Calculated properties

PBE+D3(BJ) run on W₃SnSSe₇ (space group P3m1) finished: volume = 20.6 Å³ per atom
SevenNet-0 (machine-learned potential) run on Nb₂Mo₂CN₃ (space group P2/m), -1% uniaxial strain along [010] finished: volume = 10.7 Å³ per atom
LAK run on NaAgSe (space group I4/mmm) (remark: doubtful: the cell isn't fully relaxed) finished: volume = 32.3 Å³ per atom
MACE-MPA-0 (machine-learned potential) run on CoNiSi2 (space group Pmc21), at 12 GPa finished: volume = 11.2 Å³ per atom
EAM (force field) run on B20 AlPt finished: volume = 15.3 Å³ per atom
rVV10 run on Ge2SbAlTe5 (space group P3m1), at 3 GPa finished: volume = 28.0 Å³ per atom
revPBE+D3(BJ) run on γ-Si₃N₄ finished: volume = 8.1 Å³ per atom [experiment: Si3N4 (P63/m): volume 10.39 Å³/atom (200 K, diffraction)]
PBEsol run on InAl₇N₈ (space group P4/mmm) finished: volume = 9.0 Å³ per atom
PBE+D3(BJ) run on ZrSn₂SSe₅ (space group P3m1) finished: volume = 24.7 Å³ per atom
PET-OMat-S (machine-learned potential) run on γ-TiCu (space group P4/nmm) finished: volume = 14.3 Å³ per atom [experiment: volume 14.22 Å³/atom (diffraction)]
PBE+D3(BJ) run on W₂Mo₂SeTe₇ (space group Pm), +2% biaxial strain in the (001) plane finished: volume = 24.5 Å³ per atom
r²SCAN run on Sr3ZrTi2O9 (space group Cmmm), -0.75% biaxial strain in the (001) plane finished: volume = 12.6 Å³ per atom
MACE-MPA-0 (machine-learned potential) run on La3Sn4 (space group Cmcm) finished: volume = 31.0 Å³ per atom
PET-MAD-S 1.6 (machine-learned potential) run on InGaPSb (space group P3m1), -1% biaxial strain in the (0001) plane finished: volume = 27.0 Å³ per atom
MACE-MPA-0 (machine-learned potential) run on ZrSi3O8 (space group C222) finished: volume = 10.2 Å³ per atom
PET-OMat-S (machine-learned potential) run on Nb₄FeS₈ (space group F-43m) finished: volume = 19.6 Å³ per atom
PET-OMat-S (machine-learned potential) run on HfVO₄ (space group P-4m2) finished: volume = 10.5 Å³ per atom
r²SCAN run on W₂IrPt (space group Pmm2) finished: volume = 15.1 Å³ per atom
PBE run on WO₃ (space group Cmcm) finished: volume = 14.4 Å³ per atom [experiment: WO3 (P21/c): volume 13.24 Å³/atom (diffraction)]
MACE-MPA-0 (machine-learned potential) run on InTe-I finished: volume = 33.9 Å³ per atom [experiment: InTe (Fm-3m): volume 29.22 Å³/atom (diffraction)]
PBE run on HfTiMo2 (space group P2/m), at 6 GPa finished: volume = 16.7 Å³ per atom
PBEsol run on HfMoCN (space group P3m1) finished: volume = 11.2 Å³ per atom
GFN1-xTB (tight binding) run on W₂MoReS₈ (space group Pmm2) (remark: doubtful: it relaxed to a cell whose proportions differ from the given one's by over 8%) finished: volume = 17.2 Å³ per atom
PBE+D3(BJ) run on α-Bi₂Pd (space group C2/m), started as P-1 finished: volume = 24.8 Å³ per atom [experiment: volume 24.95 Å³/atom (diffraction)]
GFN1-xTB (tight binding) run on NbMoSe₄ (space group P-6m2) finished: volume = 18.8 Å³ per atom
PET-MAD-S 1.6 (machine-learned potential) run on B2 RuAl (space group Pm-3m), at 2.5 GPa finished: volume = 13.1 Å³ per atom [experiment: RuAl (Pm-3m) at ambient pressure: volume 13.39 Å³/atom (diffraction)]
PBE run on CdHgCu₄Si₂Se₈ (space group Pm) finished: volume = 23.8 Å³ per atom
PBE run on Sc3AlN4 (space group R-3m), +1.5% biaxial strain in the (10-10) plane finished: volume = 11.0 Å³ per atom
GFN1-xTB (tight binding) run on In₅P₃As₂ (space group R3m) finished: volume = 27.1 Å³ per atom
PET-MAD-S 1.6 (machine-learned potential) run on TaNb₂VO₁₀ (space group Pm), +1% uniaxial strain along [010] finished: volume = 13.5 Å³ per atom
PBEsol run on CaHf₂W₂S₆ (space group P4/mmm), at 15 GPa finished: volume = 16.9 Å³ per atom
CHGNet 0.3.0 (machine-learned potential) run on Be₅Pt (space group F-43m) finished: volume = 8.9 Å³ per atom